Calculated properties

| Compound | Symmetry | Case | Theory | Remark | Result | experiment |
|---|---|---|---|---|---|---|
| La2LuScO6 | P-6m2 | Y substituting for Lu, 1 in 4 | DD-PBE0 | - | calculated widest band gap in the vicinity of the Fermi level 5.599 eV; calculated highest occupied to lowest unoccupied eigenvalue gap 5.599 eV | - |
| barium indate | Pmm2, No. 25 | Cd atom occupying an In lattice site (CdIn) (6-fold site), 12.5% Cd doping | r2SCAN+D3(BJ) | - | calculated widest band gap in the vicinity of the Fermi level 0.775 eV; calculated highest occupied to lowest unoccupied eigenvalue gap 0.000 eV | Ba2In2O5 (Ima2): optical gap = 2.94 eV (at an unstated temperature, by diffuse reflectance spectroscopy, on a polycrystal) |
| CsLi2H6N3 | Cmcm | Cd substituting for Li, 12.5% Cd | DFT-HSE06 | - | calculated widest band gap in the vicinity of the Fermi level 3.009 eV; calculated highest occupied to lowest unoccupied eigenvalue gap 0.000 eV | - |
| Rb2PdI2Br4 | I4/mmm | Te substituting for Br, 1 in 16 | DFT-r2SCAN | - | calculated widest band gap in the vicinity of the Fermi level 0.393 eV; calculated highest occupied to lowest unoccupied eigenvalue gap 0.000 eV | - |
| BaPdI$_{4}$O$_{12}$ | P1, No. 1 | neutral O-site vacancy (VO) (site 9 of 12), 36-site supercell | DFT-r2SCAN | - | calculated widest band gap in the vicinity of the Fermi level 1.808 eV; calculated highest occupied to lowest unoccupied eigenvalue gap 1.808 eV | undoped BaPdI4O12 (P1): band gap = 1.97 eV (UV-vis diffuse reflectance) |
| NbSe$_{2}$Br$_{2}$ | C2/m, No. 12 | P atom occupying a Se lattice site (PSe) (site 1 of 2), site fraction 1/20 | DD-RSH-CAM | - | calculated widest band gap in the vicinity of the Fermi level 1.569 eV; calculated highest occupied to lowest unoccupied eigenvalue gap 1.569 eV; total spin magnetic moment of the cell 1 Bohr magnetons; largest local spin magnetic moment μ$_{spin}$ 0.374 Bohr magnetons | - |
| copper(I) tetracyanoborate | P-43m, No. 215 | - | DFT-HSE06 | - | calculated widest band gap in the vicinity of the Fermi level 4.831 eV; calculated highest occupied to lowest unoccupied eigenvalue gap 4.831 eV | - |
| Ba$_{2}$NCl | R-3m, No. 166 | O atom occupying a Cl lattice site (OCl), 25% O doping | B3PW91 | doubtful | calculated widest band gap in the vicinity of the Fermi level 1.624 eV | - |
| ZrVI$_{6}$ | P-31m, No. 162 | Se atom occupying an I lattice site (Se$_{I}$), site fraction 1/18 | DFT-r2SCAN | not the ground state | calculated widest band gap in the vicinity of the Fermi level 0.412 eV; calculated highest occupied to lowest unoccupied eigenvalue gap 0.412 eV | - |
| MoReS4 | Pm | - | HSE06+D3(BJ) | doubtful | calculated widest band gap in the vicinity of the Fermi level 0.699 eV | - |
| tristrontium tungstate | P2$_{1}$/c, No. 14 | Mg atom occupying a Sr lattice site (MgSr) (8-fold site), 8.33% Mg doping | GW (G0W0@r2SCAN) | - | calculated widest band gap in the vicinity of the Fermi level 5.041 eV; calculated highest occupied to lowest unoccupied eigenvalue gap 5.041 eV | - |
| rutile magnesium fluoride | P4$_{2}$/mnm, No. 136 | - | GW (G0W0@r2SCAN) | - | calculated widest band gap in the vicinity of the Fermi level 11.65 eV; calculated highest occupied to lowest unoccupied eigenvalue gap 11.65 eV | optical gap = 11.8 eV (single crystal) |
| β-molybdenum disilicide | - | Sn atom occupying a Si lattice site (SnSi), 2.78% Sn doping | HISS | - | calculated widest band gap in the vicinity of the Fermi level 0.637 eV; calculated highest occupied to lowest unoccupied eigenvalue gap 0.637 eV | - |
| KNa2AsS4 | I-42m | - | DFT-HSE06 | - | calculated widest band gap in the vicinity of the Fermi level 3.158 eV; calculated highest occupied to lowest unoccupied eigenvalue gap 3.158 eV | - |
| ZnInGaSe$_{3}$Te | P1, No. 1 | neutral antisite Te on the Se sublattice (TeSe) (site 3 of 3), 35-site supercell | evGW0@PBEsol | - | calculated widest band gap in the vicinity of the Fermi level 1.869 eV; calculated highest occupied to lowest unoccupied eigenvalue gap 1.869 eV | - |
| Ba2CaS3 | P-3m1 | Cs substituting for Ba, 1 in 8 | rSCAN | - | calculated widest band gap in the vicinity of the Fermi level 2.564 eV; calculated highest occupied to lowest unoccupied eigenvalue gap 0.000 eV | - |
| YGe$_{2}$TaO$_{8}$ | I-4m2, No. 119 | neutral Ge-site vacancy (VGe) (site 1 of 2), 36-site supercell | DFT-HSE06 | doubtful | calculated widest band gap in the vicinity of the Fermi level 2.563 eV | - |
| CaZnAsH | R-3m | neutral As-on-Zn antisite, 56-atom cell | RS-DDH | doubtful: the k-mesh, or the interpolation on it, may be too coarse | calculated widest band gap in the vicinity of the Fermi level 0.755 eV; calculated highest occupied to lowest unoccupied eigenvalue gap 0.755 eV | - |
| Lu$_{2}$ScAlO$_{6}$ | C2/m, No. 12 | Zr atom occupying a Sc lattice site (ZrSc), site fraction 1/4 | DSH | - | calculated widest band gap in the vicinity of the Fermi level 4.473 eV; calculated highest occupied to lowest unoccupied eigenvalue gap 1.939 eV; total spin magnetic moment of the cell 1 Bohr magnetons; largest local spin magnetic moment μ$_{spin}$ 0.345 Bohr magnetons | - |
| Mg$_{2}$Zn$_{4}$SeTe$_{5}$ | P3m1, No. 156 | neutral Te-site vacancy (VTe) (site 4 of 5), 36-site supercell | DFT (LDA) | - | calculated widest band gap in the vicinity of the Fermi level 1.031 eV; calculated highest occupied to lowest unoccupied eigenvalue gap 1.031 eV | - |
| Ba$_{3}$MoO$_{6}$ | R-3, No. 148 | Nb atom occupying a Mo lattice site (NbMo) (site 2 of 2), site fraction 1/4 | DD-r2SCANH | - | calculated widest band gap in the vicinity of the Fermi level 3.376 eV; calculated highest occupied to lowest unoccupied eigenvalue gap 1.301 eV; total spin magnetic moment of the cell 1 Bohr magnetons; largest local spin magnetic moment μ$_{spin}$ 0.174 Bohr magnetons | - |
| MgZn5SeTe5 | P3m1 | - | DSH | - | calculated widest band gap in the vicinity of the Fermi level 2.677 eV; calculated highest occupied to lowest unoccupied eigenvalue gap 2.677 eV | - |
| ordered Mg$_{0.125}$Cd$_{0.875}$S$_{0.125}$Se$_{0.875}$ | P3m1, No. 156 | Al atom occupying a Cd lattice site (AlCd) (site 6 of 7), site fraction 1/21 | DFT-HSE06 | doubtful: the k-mesh, or the interpolation on it, may be too coarse | calculated widest band gap in the vicinity of the Fermi level 1.271 eV | - |
| Zn5In2S8 | I-4m2 | Cd substituting for Zn (site 2 of 2), 1 in 10 | DFT-HSE06 | - | calculated widest band gap in the vicinity of the Fermi level 2.520 eV; calculated highest occupied to lowest unoccupied eigenvalue gap 2.520 eV | undoped Zn5In2S8 (hexagonal): band gap = 2.84 eV |